Computed values

HSE06@PBE run on ordered GeS0.5Se0.5 (Pm), 2D form, 2-layer (remark: doubtful) finished: ionization potential (IP) = 5.1 eV; vs measured: GeS0.5Se0.5 (alloy, Pnma): ionisation energy = 5.6 eV (XPS)
PBE+D3(BJ) run on ordered SnS0.5Se1.5 (Pm), 2D form, 1 monolayer (remark: doubtful) finished: ionization potential (IP) = 6.1 eV
PBEsol run on GaN(10-10) surface, 8.3 Å thin film finished: ionization potential (IP) = 5.7 eV; vs measured: GaN (P63mc): ionisation energy = 7.5 eV (p-type; sum of electron affinity and band gap)
AM05 run on Al2AsBi(11-20) surface (P3m1), 10.7 Å thin film finished: ionization potential (IP) = 4.4 eV
HSE06 run on Cd2SbPO6, 2D form (remark: doubtful) finished: ionization potential (IP) = 7.3 eV
rev-vdW-DF2 run on ScVAs2Br2 (Pm), 2D form, 1 monolayer (remark: doubtful) finished: ionization potential (IP) = 5.7 eV
HSE06@PBE run on 2H-SnS2 (P-3m1), 2D form, 2-layer finished: ionization potential (IP) = 7.3 eV; vs measured: SnS2 (P-3m1): ionisation energy = 6.44 eV (single crystal, 300 K, slight surface contamination, possible band bending, XPS)
optB88-vdW run on CdI2-type PtSe2, 2D form, 2-layer finished: ionization potential (IP) = 5.1 eV
r2SCAN run on MgZnSSe (P3m1), (11-20) surface, 6.0 Å film finished: ionization potential (IP) = 6.3 eV
PBEsol run on AgCl, (001) film, about 11 Å thick finished: ionization potential (IP) = 5.4 eV
PBE run on cuprite (Cu2O), (111) surface plane, 5.0 Å thin film finished: ionization potential (IP) = 5.2 eV; vs measured: ionisation energy = 5.62 eV (cuprite, simple cubic, (111) face, 300 K, photoemission with 6 eV laser light)
PBEsol run on GeSi2(010) surface (Imma), H-capped slab of thickness 5.8 Å finished: ionization potential (IP) = 4.5 eV
HSE06@PBE run on KCaCO3F(11-20) surface (P-6m2), 5.2 Å thin film finished: ionization potential (IP) = 7.0 eV
PBE0@PBE run on LaTaO4(010) surface (P2/c), 5.7 Å thin film finished: ionization potential (IP) = 8.3 eV
RPBE run on ordered In0.5Ga0.5As0.5Sb0.5(11-20) surface (R3m), 4.4 Å thin film finished: ionization potential (IP) = 5.0 eV
PBE run on CuAlTe2 (R-3m), (11-20) surface, 8.0 Å film finished: ionization potential (IP) = 5.3 eV